Within r²SCAN, N$_{4}$Nb$_{3}$Zr$_{3}$ (R32) is found to have a V/N of 13.4 A^3/atom.

When BaSi2 (P-3m1) is measured, the volume is 25.20 Å³/atom (diffraction). Within LDA, BaSi2 (P4332) is found to have a V/N of 24.1 A^3/atom.

In experiments on Ni2SnZr (Fm-3m), the volume is 15.45 Å³/atom (diffraction). Ni$_{2}$SnZr (P6$_{3}$/mmc) was studied in vdW-DF3-opt1, where its V/N equals 15.5 A^3/atom.

P$_{3}$W$_{2}$ (P6$_{3}$/mmc) was studied in HSE06+D3(BJ), where its V/N equals 14.7 A^3/atom.

Within HSE06, Ba$_{4}$Ca$_{3}$Sb$_{4}$Sc (I-42m) is found to have a V/N of 36.1 A^3/atom.

Rb2CdF2I2 (I4/mmm) (-1.5% biaxial strain in the (001) plane) was studied in PBEsol+D3(BJ), where its V/N equals 25.5 A^3/atom.

P$_{2}$Sn$_{2}$Te$_{5}$ (P-3m1) was studied in r2SCAN+rVV10, where its V/N equals 28.3 A^3/atom.

Within r2SCAN+D3(BJ)-ATM, H$_{6}$LiNa$_{2}$Rh (P-3m1) is found to have a V/N of 11.2 A^3/atom.